Calculations on SnSi$_2$ [Fm$\bar{3}$m] with PBEsol (remark: doubtful: it includes the strain energy of another functional's geometry) yield an energy relative to the I-4m2 structure of 547.5 meV/atom.

With MACE-MPA-0 (machine-learned potential), we obtain for PbSrZr$_2$O$_6$ [Cm] a volume of 15.1 Å³ per atom.

Calculations on GaAl$_4$PAs$_4$ [R3m] (ε$_{biax}$ = +2% in the (0001) plane, all other strains zero) with HSEsol yield a calculated band gap of 1.74 eV.

Calculations on ZnGeAl [P4mm] with r²SCAN (remark: doubtful: it includes the strain energy of another functional's geometry) yield an energy of formation of 0.26 eV per atom.

Calculations on fluorite PrO$_2$ (P = 4 GPa) with PBEsol+U yield a density of states within about 0.2 eV of the Fermi level of 1.244 states/eV per atom, a mean Fermi velocity of 1.178 10⁵ m/s, a spin polarisation near the Fermi level of 100 % and a largest spin moment on one atom of 1.350 μB. In the lab, PrO2 (Fm-3m) at ambient pressure shows an ordered moment of 0.6 μB (for Pr, low temperature, approximate value).

Calculations on w-indium nitride (+1.2% [0001]/[1$\bar{1}$00] shear strain) with GFN1-xTB (tight binding) (remark: without LO-TO splitting) yield a top optical phonon of 432 cm⁻¹. In experiments on InN (F-43m), the highest zone-centre phonon is 457 cm⁻¹ (film, Raman scattering).

Calculations on CoCuSi2 [Pmn21] (-2.25% biaxial strain in the (100) plane, other dimensions held) with MACE-MPA-0 (machine-learned potential) yield an energy relative to the unstrained cell of 12.99 meV/atom and a mean in-plane stress, positive in tension of -7.849 GPa.

Calculations on CsLiTa2O6 [Fm-3m] with r²SCAN yield a calculated band gap of 2.24 eV.

Calculations on Cu$_2$InAlO$_4$ [P$\bar{3}$m1] ((0001) in-plane biaxial strain of +1.6%) with RPBE yield a mean electron mass of 0.52 electron masses.

With PBEsol, we obtain for a 2D slab of TaSnS$_4$ (uniaxial strain of +1.5% in the sheet plane, transverse to the shortest primitive vector) a work function of 5.57 eV.

With PBEsol, we obtain for Ta2TiVC4 [C2/m] (+2.4% uniaxial strain along [010]) a density of states within about 0.2 eV of the Fermi level of 0.418 states/eV per atom, an energy relative to the unstrained cell of 8.748 meV/atom and a uniaxial stress, positive in tension of 11.65 GPa.

Calculations on Nb$_3$CrN$_4$ [Imm2] ((010) in-plane biaxial strain of -1.5%) with r²SCAN yield a volume of 10.0 Å³ per atom.